DFT results

## Fe2TeSO8F2 (space group C2)
PBE results
remark: not the ground state
computed band gap: 0.63 eV

## wurtzite magnesium selenide
HSE06@PBE results
computed band gap: 3.57 eV
experimental value: MgSe (zinc blende, F-43m): band gap = 4.05 eV (300 K)

## ordered Ga0.75Al0.25As(010) surface (space group Cm), 5.9 Å thick layer
LDA results
electron affinity: 4.75 eV

## ordered Hf3Sn0.5Si0.5O8 (space group C2/m)
PBE results
volume: 12.1 Å³/atom

## AlB2P2Sb (space group P3m1)
HSE06@PBE results
computed smallest direct gap: 1.271 eV

## Au2Ag7InSn2 (space group Amm2)
PBE results
remark: doubtful: it includes the strain energy of another functional's geometry
energy of mixing from Au2Ag7Sn3 and Au2Ag7In3 in the Amm2 structure: 4.707 meV/atom

## D019 Fe3Ge (space group P63/mmc)
PW91 results
density of states within about 0.2 eV of the Fermi level: 0.657 states/eV per atom
spin polarisation near the Fermi level: -25.18 %
largest spin moment on one atom: 2.111 μB
experimental value: ordered moment = 2 μB (hexagonal kagome, Mn3Sn type, for Fe)

## Ca2AsCl (space group P3m1), neutral Cl vacancy, 36-atom cell
PBEsol results
net spin moment of the cell: 1 μB
largest spin moment on one atom: 0.027 μB

## 4H-tin(IV) sulfide (space group P6_3mc), substitutional As on the S site (site 1 of 2), site fraction 1/16
PBE+D3(BJ) results
lattice constant a: 3.663 Å
lattice constant c: 11.72 Å
mean distance from the doped site to its 3 nearest neighbours: 2.736 Å
change in volume per atom: 0.520 %

## NbGeSb(100) surface (space group P4/nmm), 9.2 Å thick layer
PBE results
density of states within about 0.2 eV of the Fermi level: 0.657 states/eV per atom

## GaAl2Sb2As (space group Cm), substitutional Sn on the Al site, site fraction 1/10
r2SCAN results
remark: doubtful
substitution energy: 1.31 eV

## A15 Zr3Au, neutral C interstitial defect, 32-atom host supercell, Zr-rich regime
LDA results
remark: doubtful: it includes the strain energy of another functional's geometry
defect formation energy: 0.85 eV

## tantalum(V) oxide(010) surface (space group Cmmm), 19.4 Å thick layer
PBE results
electron affinity: 4.57 eV
experimental value: Ta2O5 (phase not stated): electron affinity = 3.3 eV

## Hf3S4Se2 (space group Cm), two-dimensional crystal, 2 layers thick
PBE results
electron affinity: 5.21 eV

## ordered Hg0.5Zn0.5S (space group P3m1), substitutional P on the S site (site 1 of 6), site fraction 1/18
r2SCAN+rVV10 results
substitution energy: 1.74 eV

## TiWCP (space group R3m), As substituting for P, 1 in 7
PBEsol results
density of states within about 0.4 eV of the Fermi level: 0.496 states/eV per atom

## L10 MnGa(110) surface (space group P4/mmm), 7.7 Å thick layer
PBEsol results
density of states within about 0.2 eV of the Fermi level: 0.850 states/eV per atom
spin polarisation near the Fermi level: -23.01 %
largest spin moment on one atom: 3.390 μB

## ordered W0.5Mo0.5N (space group P-3m1)
r2SCAN+D3(BJ) results
volume: 9.9 Å³/atom

## cubic indium(III) phosphide (space group F-43m)
LDA results
computed band gap: 0.51 eV
experimental value: band gap = 1.34 eV (zincblende, 300 K, direct)

## RuNiSi4(100) surface (space group C2/m), 12.4 Å thick layer
PBEsol results
mean distance to the nearest neighbour: 2.321 Å
distance between the film's outermost nuclei: 10.75 Å
shortest distance between two atoms: 2.282 Å

## SiGe (space group Pmma)
HSEsol results
computed band gap: 0.87 eV
experimental value: Si0.5Ge0.5 (alloy, amorphous): optical gap = 1.45 eV (film, hydrogenated a-Si,Ge:H, about 50 at.% Ge, glow discharge, Tauc plot)

## YNiAl(10-10) surface (space group P-62m), 18.1 Å thick layer
WC results
density of states within about 0.2 eV of the Fermi level: 0.838 states/eV per atom

## 3R-molybdenum(IV) sulfide (space group R3m), two-dimensional crystal, 2 layers thick
PBEsol results
hole mass (harmonic mean over directions): 1.084 m_e

## ordered Sn0.5Si0.125Ge0.375 (space group P3m1), (0001) biaxial strain ε_∥ = +3%, ordered-cell indexing
PBEsol results
density of states within about 0.4 eV of the Fermi level: 0.147 states/eV per atom